Simulation summary

MgHgCd2S4 (space group No. 121) | r2SCAN+rVV10 (remark: without LO-TO splitting) | highest-frequency Γ mode without LO–TO splitting: 353 cm^-1
TaW3 (space group Fm-3m) | DFT-r2SCAN (remark: without LO-TO splitting) | highest-frequency Γ mode without LO–TO splitting: 207 cm^-1
CaZn3F8 (space group No. 8) | DFT-r2SCAN (remark: without LO-TO splitting) | highest-frequency Γ mode without LO–TO splitting: 530 cm^-1
AuInSnSe3 (space group No. 63) | r2SCAN+rVV10 (remark: without LO-TO splitting) | highest-frequency Γ mode without LO–TO splitting: 224 cm^-1
Ba2YInTe5 (space group Cmc21) | r2SCAN+rVV10 (remark: without LO-TO splitting) | highest-frequency Γ mode without LO–TO splitting: 201 cm^-1
Sn2P2Se6 (space group No. 14) | r2SCAN+rVV10 (remark: without LO-TO splitting) | highest-frequency Γ mode without LO–TO splitting: 474 cm^-1
SrAl2Te2Se2 (space group No. 66) | r2SCAN+rVV10 (remark: without LO-TO splitting) | highest-frequency Γ mode without LO–TO splitting: 407 cm^-1
Y6Pt13Al4 (space group Im-3m) | DFT-r2SCAN (remark: without LO-TO splitting) | highest-frequency Γ mode without LO–TO splitting: 362 cm^-1
cubic spinel CdCr2O4 | r2SCAN+U (remark: without LO-TO splitting) | highest-frequency Γ mode without LO–TO splitting: 692 cm^-1; vs expt.: highest zone-centre phonon = 647 cm⁻¹ (cubic spinel, single crystal, 290 K, Raman scattering)
Li2MnSnS4 (space group No. 33) | DFT-r2SCAN (remark: without LO-TO splitting) | highest-frequency Γ mode without LO–TO splitting: 400 cm^-1
BiMgZnO4 (space group Imma) | DFT-r2SCAN (remark: has imaginary modes; without LO-TO splitting) | highest-frequency Γ mode without LO–TO splitting: 552 cm^-1
Cu6MnTaSe8 (space group No. 216) | DFT-r2SCAN (remark: without LO-TO splitting) | highest-frequency Γ mode without LO–TO splitting: 295 cm^-1
SiSeS (space group No. 65) | r2SCAN+rVV10 (remark: without LO-TO splitting) | highest-frequency Γ mode without LO–TO splitting: 597 cm^-1
Zr5Sb3As (space group No. 193) | DFT-r2SCAN (remark: without LO-TO splitting) | highest-frequency Γ mode without LO–TO splitting: 266 cm^-1
LiCaPO4 (space group No. 159) | DFT-r2SCAN (remark: without LO-TO splitting) | highest-frequency Γ mode without LO–TO splitting: 1142 cm^-1
brownmillerite-type Ca2MnGaO5 (space group No. 62) | r2SCAN+U (remark: without LO-TO splitting) | highest-frequency Γ mode without LO–TO splitting: 705 cm^-1
La2Bi2O7 (space group Fd-3m) | DFT-r2SCAN (remark: has imaginary modes; without LO-TO splitting) | highest-frequency Γ mode without LO–TO splitting: 479 cm^-1
CuGaAlO4 (space group No. 91) | DFT-r2SCAN (remark: without LO-TO splitting) | highest-frequency Γ mode without LO–TO splitting: 770 cm^-1
BaNd2ZnS5 (space group I4/mcm) | DFT-r2SCAN (remark: without LO-TO splitting) | highest-frequency Γ mode without LO–TO splitting: 383 cm^-1
Cs2Nb3O5Cl7 (space group C2/c) | r2SCAN+rVV10 (remark: without LO-TO splitting) | highest-frequency Γ mode without LO–TO splitting: 935 cm^-1
Ta3Sb (space group Pm-3n) | DFT-r2SCAN (remark: without LO-TO splitting) | highest-frequency Γ mode without LO–TO splitting: 217 cm^-1
FeN2 (space group No. 58) | DFT-r2SCAN (remark: without LO-TO splitting) | highest-frequency Γ mode without LO–TO splitting: 1046 cm^-1
Cu2MgF6 (space group Pnnm) | DFT-r2SCAN (remark: without LO-TO splitting) | highest-frequency Γ mode without LO–TO splitting: 577 cm^-1
Ba3Bi2MgO9 (space group No. 164) | DFT-r2SCAN (remark: has imaginary modes; without LO-TO splitting) | highest-frequency Γ mode without LO–TO splitting: 676 cm^-1